First-principles data

According to r²SCAN+rVV10, monoclinic Eu₂PO₃N (No. 12) has a largest local moment of 6.73 Bohr magnetons, a spontaneous magnetization of 1.76 T and a FM stabilisation energy against the most favourable competing order of 9 meV per magnetic atom.

According to DFT (PBE), ZrOsSb (F-43m) has a density of 10.33 g/cc, an E_compound − E_competing phases of 123 meV atom⁻¹, a crystal binding energy relative to isolated atoms of 6.13 eV per atom and a DOS at EF of 1.41 per eV per atom.

When CoSb2O6 (P42/mnm) is measured, the ordered moment is 3.3 μB (for Co, give or take 0.2, extrapolated to 0 K, by neutron diffraction). At the r2SCAN meta-GGA level, trirutile CoSb₂O₆ shows a largest local moment of 2.57 Bohr magnetons, a spontaneous magnetization of 0.35 T and an unsigned degree of spin polarisation at EF of 66 %.

According to DFT (PBE), Ti6BiSb (Pmna) has a magnetization M of 0.00 μB per atom.

According to r²SCAN+U+rVV10, orthorhombic CoReO₄ (No. 65) has an atomic volume of 10.7 Å^3/atom.

According to r2SCAN meta-GGA, rhombohedral GdYIr₃Ga (No. 160) has a formation energy from the elements of -0.87 eV per atom.

According to r2SCAN meta-GGA, orthorhombic Mg₂Ti₃NbSn₂ (No. 25) has a density of 5.74 g/cc, a crystal binding energy relative to isolated atoms of 3.97 eV per atom and a DOS at EF of 0.70 per eV per atom.

At the HSEsol level, rhombohedral Cs₂Pd₃Se₅ (No. 166) shows a calculated bandgap of 1.60 eV.

According to DFT (PBE), tetragonal EuNi₂Ru₂B₄ (No. 77) has a shear modulus of 102 GPa and a Young's modulus of 260 GPa.

According to r2SCAN meta-GGA, tetragonal Bi₂ThO₄F₂ (No. 139) has an atomic volume of 14.8 Å^3/atom.

At the r²SCANh level, triclinic CsAgTeO₃ (No. 1) shows a magnetization M of 0.00 μB per atom.

Experimentally, CrN (phase not stated) has an ordered moment of 2.4 μB (for Cr, 77 K). At the r2SCAN meta-GGA level, CrN (R-3m) shows a largest local moment of 2.29 Bohr magnetons, a spontaneous magnetization of 0.00 T and a FM stabilisation energy against the most favourable competing order of -301 meV per magnetic atom.

At the r2SCAN meta-GGA level, monoclinic Ti₂NiP₂ (No. 11) shows a magnetization M of 0.00 μB per atom.

At the HSE06 hybrid DFT level, BaTeSe (Ima2) shows a calculated Eg^dir of 2.07 eV.

According to r²SCAN+rVV10, tetragonal Cs₂SiH₂Br₄ (No. 123) has a magnetization M of 0.00 μB per atom.

At the r²SCAN+rVV10 level, tetragonal RbNiZn₄Sb₂ (No. 123) shows a magnetization M of 0.00 μB per atom.